Simulation summary

formula & space group & method & remark & result & measured \\
\hline
orthorhombic LiMnGeO$_4$ & #74 & r²SCAN+U & - & mean Bader basin volume (Li) 3.2 Å³; mean Bader basin volume (Mn) 8.0 Å³; mean Bader basin volume (Ge) 6.2 Å³; mean Bader basin volume (O) 13.4 Å³ & - \\
tetragonal K$_3$Cu$_2$PdF$_9$ & #123 & r²SCAN shifted to the HSE06 gap & - & refractive index at 589 nm (across c) 1.72; refractive index at 589 nm (along c) 1.76 & - \\
rhombohedral SrMn(SO$_4$)$_2$ & #148 & HSE & - & calculated least direct gap 6.68 eV & - \\
K2NiF4-type rubidium tetrafluorozincate & - & r²SCAN & - & hole mass (in the ab plane) 1.1 m_e & - \\
orthorhombic Mn$_2$Fe$_3$Ga$_3$ & #47 & r²SCAN & metallic, and in good metals electrons carry most of the heat & electronic thermal conductivity by Wiedemann Franz at 300 K (PBEsol) 22 W/(m K); bulk over shear modulus 2.00; longitudinal sound speed 4.93 km/s; transverse sound speed 2.70 km/s; mean sound speed 3.01 km/s; Debye temperature 382 K; minimum lattice thermal conductivity 1.0 W/(m K) & - \\
orthorhombic Hg$_2$Co$_2$O$_2$(SO$_4$)$_2$·H$_2$O & #57 & HSE & - & calculated band gap 3.3 eV & - \\
β-NiZn & Pm-3m & r²SCAN & - & volume 12 Å³/atom & volume = 12.30 Å³/atom (diffraction) \\
orthorhombic RbFeU$_2$S$_4$ & #63 & r²SCAN & - & volume 24 Å³/atom & - \\
NaTmS2 & R-3m & r²SCAN shifted to the HSE06 gap & - & refractive index at 589 nm (across c) 2.33; refractive index at 589 nm (along c) 2.20 & - \\
KLiHg2Br6 & R-3 & r²SCAN+rVV10 & - & calculated least direct gap 2.71 eV; calculated band gap with spin-orbit coupling 2.62 eV & - \\
monoclinic ScHfPd$_4$ & #12 & r²SCAN & - & quadrupole coupling size (Hf) 497 MHz; highest NQR line (Hf) 106 MHz & - \\
tetragonal YPd$_3$ & #139 & r²SCAN & - & resistivity times mean free path along worst axis 21.4 ×10⁻¹⁶ Ω m² & - \\